When CoSbS (Pbca) is measured, the optical gap is 0.62 eV (roughly, below 200 K, by extrapolating the optical absorption edge, on a single crystal). HSE06 hybrid DFT predicts that CoSbS (Pmn21) (on the lattice of CoAsS) (remark: doubtful) has a calculated Eg^dir of 1.228 eV. r2SCAN meta-GGA gives Al2Ir3Zr2 (R-3m) a calculated bandgap of 0.00 eV. r2SCAN meta-GGA predicts that ordered LiTe0.75S0.25 (P1) has a volume of 25.2 Å3/atom. HLE16 gives ZnHfO3 (R3c) a directionally averaged hole effective mass (harmonic mean) of 2.090 m₀. Experiment gives unstrained TeO3 (R-3c) a volume of 11.27 Å³/atom (diffraction). r2SCAN meta-GGA gives TeO3 (R-3c) (-1.2% biaxial strain in the (0001) plane) a volume of 11.3 Å3/atom. r2SCAN+D3(BJ)-ATM predicts that TaZr3C2N2 (R-3m) has a volume of 12.0 Å3/atom. DFT (PBEsol) predicts that PdNiSn (P42/mmc) (remark: without LO-TO splitting) has a highest-frequency Γ mode without LO–TO splitting of 282 1/cm. HSE06 hybrid DFT predicts that zinc-blende SiGe (F-43m) (+2.4% uniaxial strain along [001]) has a volume of 21.6 Å3/atom. MACE-MPA-0 (machine-learned potential) gives Rb2SrOsO6 (Fm-3m) a longitudinal sound speed in the polycrystalline material of 4.387 km s⁻¹, an aggregate shear-wave velocity VS of 2.347 km s⁻¹ and a Debye temperature derived from elastic moduli of 304.9 K. MACE-MPA-0 (machine-learned potential) gives NbTiLa2Ge2 (P-4m2) ((001)-plane biaxial strain: +2%) (remark: without LO-TO splitting) a highest-frequency Γ mode without LO–TO splitting of 189 1/cm. revTPSS gives W2Pt (I4/mcm) (on the lattice of W2Co) a DOS near EF (about ±0.2 eV) of 0.588 states/eV per atom. M08-SO predicts that SnAl2Se (I-42d) (+3% (110) biaxial strain, out-of-plane dimension fixed) has a calculated bandgap of 2.89 eV.